Computed values

Within PBE0, defect chalcopyrite CdIn₂Te₄ is found to have a theoretical smallest direct gap of 2.29 eV. When CdIn2Te4 (I-4) is measured, the smallest direct gap is 1.25 eV (293 K, unpolarized, optical absorption).
Within HSE, EuCdGeS₄ (Ama2) (r2SCAN-optimized structure) is found to have a theoretical smallest direct gap of 2.11 eV. When it is measured, the band gap is 2.5 eV (orthorhombic).
Within HSE06, corrected for spin-orbit coupling, strontium cadmium antimonide (SrCd₂Sb₂) (P3̄m1) is found to have a theoretical smallest direct gap of 0.40 eV.
Within G0W0@HSE06, titanium sulfide (TiS₃) (P2₁/m) (at the r2SCAN+rVV10 geometry) is found to have a theoretical smallest direct gap of 1.29 eV. In the lab, it shows a band gap of 1.3 eV.
Within an optimally tuned hybrid with spin-orbit coupling, Ag₅IO₆ (R3̄c) (r2SCAN-optimized structure) is found to have a theoretical smallest direct gap of 2.12 eV. Experiment gives it a band gap of 1.4 eV (optical).
Pd(IO₃)₂ (Pbca) was studied in HSE, where its theoretical smallest direct gap equals 3.22 eV.
Within vdW-DF2, B1 NaBr is found to have a theoretical smallest direct gap of 3.84 eV. Experimentally, it has a band gap of 7.5 eV (NaCl structure).
Cd₄P₂I₃ (Pbca) was studied in HSE, where its theoretical smallest direct gap equals 2.29 eV.
ICl (P2₁/c) was studied in PBE+D3, where its theoretical smallest direct gap equals 1.74 eV.
orthorhombic GeSe was studied in revPBE (remark: it relaxed far from the starting structure), where its theoretical smallest direct gap equals 1.46 eV. When it is measured, the smallest direct gap is 1.21 eV (orthorhombic layered, 300 K, photoreflectance).
Within G0W0@HSE06, strontium bismuth oxide (Sr₂Bi₂O₅) (Pnma) (r2SCAN-optimized structure) is found to have a theoretical smallest direct gap of 4.30 eV.
chalcopyrite LiInTe2 (I-42d) was studied in revPBE, where its theoretical smallest direct gap equals 1.39 eV. In experiments on it, the band gap is 1.5 eV (tetragonal, direct).
Ba₂B₁₀O₁₇ (P1̄) (r2SCAN-optimized structure) was studied in DD-RSH-CAM with spin-orbit coupling, where its theoretical smallest direct gap equals 10.23 eV.
Within LC-ωPBE, MnPSe₃ (R3̄) (at the r2SCAN+rVV10 geometry) is found to have a theoretical smallest direct gap of 7.23 eV. When it is measured, the band gap is 2.29 eV (295 K, optical transmission).
Within HSE06+D3, chloropyromorphite (Pb₅(PO₄)₃Cl) is found to have a theoretical smallest direct gap of 4.81 eV.
Within G0W0@r2SCAN, vacancy-ordered double perovskite Cs₂TeBr₆ (at the r2SCAN+rVV10 geometry) is found to have a theoretical smallest direct gap of 3.76 eV.
antifluorite Li₂S (Fm3̄m) was studied in B3LYP, where its theoretical smallest direct gap equals 5.82 eV.
Within HSE, barium tin sulfide (BaSn₂S₅) (Pccn) (at the r2SCAN+rVV10 geometry) is found to have a theoretical smallest direct gap of 2.56 eV.
Li₂MoO₃(TeO₃) (P2₁/c) (r2SCAN-optimized structure) was studied in evGW0, where its theoretical smallest direct gap equals 5.65 eV.
huntite-type GdFe₃(BO₃)₄ was studied in r²SCAN, where its theoretical smallest direct gap equals 1.95 eV.
Within HISS, zero-dimensional perovskite Cs₄PbBr₆ (R3̄c) (at the r2SCAN+rVV10 geometry) is found to have a theoretical smallest direct gap of 5.04 eV. In the lab, Cs4PbBr6 (R-3c) shows an optical gap of 3.6 eV (powder, 295 K, diffuse reflectance).
potassium niobium oxide (K₄Nb₆O₁₇) (Pna2₁) (r2SCAN-optimized structure) was studied in HSE, where its theoretical smallest direct gap equals 4.32 eV. Measurements on it find a band gap of 3.4 eV (layered structure).
Within LC-ωPBE, potassium sodium tin selenide (K₃NaSn₃Se₈) (P4/nbm) (at the r2SCAN+rVV10 geometry) is found to have a theoretical smallest direct gap of 7.11 eV.
Within revPBE+D3, TlTiO(PO4) (Pna21) (remark: D3 may have made this false) is found to have a theoretical smallest direct gap of 2.70 eV.